Calculated properties

L12 TaCo3 [Pm-3m]
functional: DFT (PBE)
volume: 12.0 Å^3/atom
measured: volume = 12.36 Å³/atom (diffraction)

MgAgAs-type YbPdSb
functional: r²SCAN+rVV10
enthalpy of formation: -1.04 eV atom⁻¹

NdPt [Cmcm], (111) surface
functional: r2SCAN meta-GGA
surface energy: 1.00 J/m²

SiO2: α-quartz with 2 H added, in charge state +2, structure 6896d6
functional: PBEsol
total energy change from the initial state: 0.05 eV

HgCd2Br6 [R-3m]
functional: r²SCAN+rVV10
enthalpy of formation: -0.87 eV atom⁻¹

cubic barium zirconium oxide
functional: r2SCAN meta-GGA
volume: 14.9 Å^3/atom
measured: volume = 14.73 Å³/atom (diffraction)

Zn2NBr [Pna21]
functional: r²SCAN+rVV10
ρ: 5.29 g/cm^3
formation energy with respect to competing phases: -101 meV atom⁻¹
cohesive energy: 2.93 eV atom⁻¹

AcRhSi3 [I4mm]
functional: r2SCAN meta-GGA
enthalpy of formation: -0.78 eV atom⁻¹

LaRhSb [Pnma]
functional: r2SCAN meta-GGA
volume: 23.5 Å^3/atom

NaErMgCl6 [Fdd2]
functional: r²SCAN+rVV10
enthalpy of formation: -2.40 eV atom⁻¹

Ca2Cu10H [Amm2]
functional: r2SCAN meta-GGA
ρ: 6.65 g/cm^3
cohesive energy: 3.60 eV atom⁻¹
density of states at the Fermi energy: 0.295 per eV per atom

NdMg [Pm-3m]
functional: r2SCAN meta-GGA
remark: 4f levels left out
computed bandgap: 0.00 eV

ThRh3Si2(11-21) surface [P6/mmm]
functional: r²SCAN+rVV10
surface energy: 1.88 J/m²

ThPd2Al3(20-21) surface [P6/mmm]
functional: r²SCAN+rVV10
surface energy: 1.90 J/m²

PbZrW2S6(0001) surface [P63/m], alternative termination
functional: r2SCAN meta-GGA
remark: may be polar
surface energy: 0.41 J/m²

NV⁻ in diamond at (−1.5, +1.5, 0)% strain, 0.5% ¹³C
functional: PBE (216 sites) and PyCCE
isotropic ¹³C hyperfine coupling constant A_iso at C1: 126 MHz
number of nuclear spins usable as memories per center: 0.177
FID time T2*: 3.90 µs
T_2^Hahn: 1.92 ms